First-principles data

According to HSE06@PBE, a (100) surface slab of Y2O3 (around 11 angstroms thick, outermost oxygen swapped out for selenium) has a calculated smallest direct gap of 2.378 eV.

According to HSE06@PBE, a (110) surface slab of HgTe (around 12 angstroms thick, outermost tellurium swapped out for sulfur) has a calculated smallest direct gap of 0.482 eV.

At the PBE0@PBE level, AlNO4 (100) (space group P21) (3.9 Å thick film) shows a calculated smallest direct gap of 8.055 eV.

According to PBE, ZrSSe (110) (space group Imma) (5.3 Å thick film) has a calculated smallest direct gap of 1.267 eV.

At the r2SCAN level, the (010) surface of Ga3AlP2As2 (space group Cm) (5.9 Å film) shows a calculated smallest direct gap of 0.699 eV.

At the PBE level, Ba2LaNbO6 (010) (space group C2/m) (12.3 Å thick film) shows a calculated smallest direct gap of 2.487 eV.

At the PBE level, a sheet of 1T-HfSe2 (space group P-3m1) (4 layers) shows a calculated smallest direct gap of 1.467 eV. Measurements on bulk HfSe2 (1T, P-3m1) find a smallest direct gap of 2.02 eV (reflectivity).

At the rev-vdW-DF2 level, Sn2PtSSe5 (space group Cm) shows a calculated smallest direct gap of 0.835 eV.

At the HSE06@PBE level, an isolated sheet of claudetite (As2O3) (layer count 2) shows a calculated smallest direct gap of 5.385 eV. Experimentally, bulk As2O3 (monoclinic, P21/c) has a band gap of 4.0 eV.

According to r2SCAN, ScAlO3 (11-20) (space group R-3) (5.0 Å thick film) has a calculated smallest direct gap of 4.053 eV.

At the r2SCAN level, the (110) facet of sinoite (Si2N2O) (4.7 Å thick film) shows a calculated smallest direct gap of 4.138 eV.

At the HSE03 level, ordered GeS0.5Te0.5 (010) (space group Cm) (9.9 Å thick film) (remark: doubtful: the cells may differ in a second way, such as a distortion that only some of them made, so their differences needn't come from the stated change) shows a calculated smallest direct gap of 0.944 eV.

According to PBE0@PBE, GaS (space group P63mc) has a calculated smallest direct gap of 3.099 eV. Experiment gives GaS (P63/mmc) a smallest direct gap of 2.92 eV (modulated reflectance at room temperature).

At the HSE06@PBE level, CaLiAs (10-10) (space group P-62m) (6.2 Å thick film) shows a calculated smallest direct gap of 1.061 eV.

According to RPBE, AlAs (110) (10.0 Å thick film) has a calculated smallest direct gap of 1.307 eV. Experimentally, bulk AlAs (zincblende, F-43m) has a smallest direct gap of 3.1 eV (low temperature).

At the PBEsol level, wurtzite Si0.5Ge0.5 (11-20) (space group P63mc) (3.9-Å-thick slab passivated with hydrogen) shows a calculated smallest direct gap of 3.120 eV.

At the PBE+rVV10L level, MgGeO3 ilmenite (0001) (4.6 Å thick film) shows a calculated smallest direct gap of 3.327 eV. Experimentally, bulk MgGeO3 (Pbca) has an optical gap of 5.68 eV (polycrystal, 295 K, diffuse reflectance).

At the PBEsol level, ordered Cd0.5Mg0.5S0.5Se0.5 (11-20) (space group R3m) (8.3 Å thick film) shows a calculated smallest direct gap of 2.129 eV.

At the PBE0@PBE level, BaCd2P2 (space group P-3m1) shows a calculated smallest direct gap of 2.029 eV. When BaCd2P2 (P-3m1) is measured, the band gap is 1.51 eV (extrapolated with Varshni's formula, for 0 K, by photoluminescence).

According to HSE06@PBE, GeSiN2O (space group P21) has a calculated smallest direct gap of 5.283 eV.

At the HSE06@PBE level, half-Heusler YAuSn (110) (4.7 Å thick film) shows a calculated smallest direct gap of 0.732 eV.

According to PBEsol, a (110) surface slab of TlI (around 15 angstroms thick, outermost thallium swapped out for indium) has a calculated smallest direct gap of 1.277 eV.

At the PBE0@PBE level, MoSSe (space group P-3m1) shows a calculated smallest direct gap of 2.741 eV.

According to PBE+D3(BJ), an isolated sheet of ordered GaSe0.5S0.5 (space group P3m1) (layer count 3) has a calculated smallest direct gap of 1.560 eV.

At the PBEsol level, the (11-20) surface of In2GaAsSb2 (space group P3m1) (8.8 Å film) shows a calculated smallest direct gap of 0.770 eV.

According to PBEsol, ordered Sc0.8Al0.2N (space group I4/m) has a calculated smallest direct gap of 1.066 eV.

At the PBE0@PBE level, C (111) (space group Fd-3m) (6.2-Å-thick slab passivated with hydrogen) shows a calculated smallest direct gap of 4.324 eV. When bulk C (Fd-3m) is measured, the smallest direct gap is 7.3 eV (ultraviolet reflectance with Kramers-Kronig analysis).

At the HSE06 level, Mg3SSeTe (100) (space group Imm2) (8.5 Å thick film) shows a calculated smallest direct gap of 3.049 eV.

According to GLLB-SC, Ga6PAs5 (010) (space group Cm) (6.1 Å thick film) has a calculated smallest direct gap of 1.434 eV.

At the HSE06 level, a sheet of Janus SnSSe (space group P3m1) (3 layers) shows a calculated smallest direct gap of 1.726 eV.

According to PBEsol, the (100) surface of BaCdPF (space group P4/nmm) (13.1 Å film) has a calculated smallest direct gap of 1.112 eV.

At the BLYP level, PbSnTe2 (11-20) (space group R-3m) (9.2 Å thick film) shows a calculated smallest direct gap of 0.823 eV.